{"formula": "TiWTa2", "sg": "C2/c", "xc": "SCAN", "density of states within about 0.4 eV of the Fermi level [states/eV per atom]": 1.207}
{"formula": "SiC (carborundum)", "sg": "Imm2", "observed": "SiC (24-layer polytype, R3m): volume = 10.37 Å³/atom (diffraction)", "xc": "PET-MAD-S 1.6 (machine-learned potential)", "volume [Å³/atom]": 10.6}
{"formula": "Ti5SiN8", "sg": "F-43m", "xc": "GFN1-xTB (tight binding)", "volume [Å³/atom]": 9.2}
{"formula": "Al6TaTi", "sg": "Cmmm", "case": "-1.5% equibiaxial strain in (001)", "xc": "LDA", "volume [Å³/atom]": 14.8}
{"formula": "ZrHfSr2O6", "sg": "Fm-3m", "xc": "HSE06@PBE", "calculated band gap [eV]": 5.39}
{"formula": "Ru2PS2Br", "sg": "P2_1", "xc": "PBEsol", "remark": "doubtful: it includes the strain energy of another functional's geometry", "energy of formation [eV/atom]": -0.46}
{"formula": "CsNaAu2", "sg": "P4/mmm", "xc": "PET-OMat-S (machine-learned potential)", "bulk modulus [GPa]": 16}
{"formula": "MoSnO5", "sg": "Amm2", "xc": "PBE", "remark": "doubtful", "density of states within about 0.2 eV of the Fermi level [states/eV per atom]": 0.126}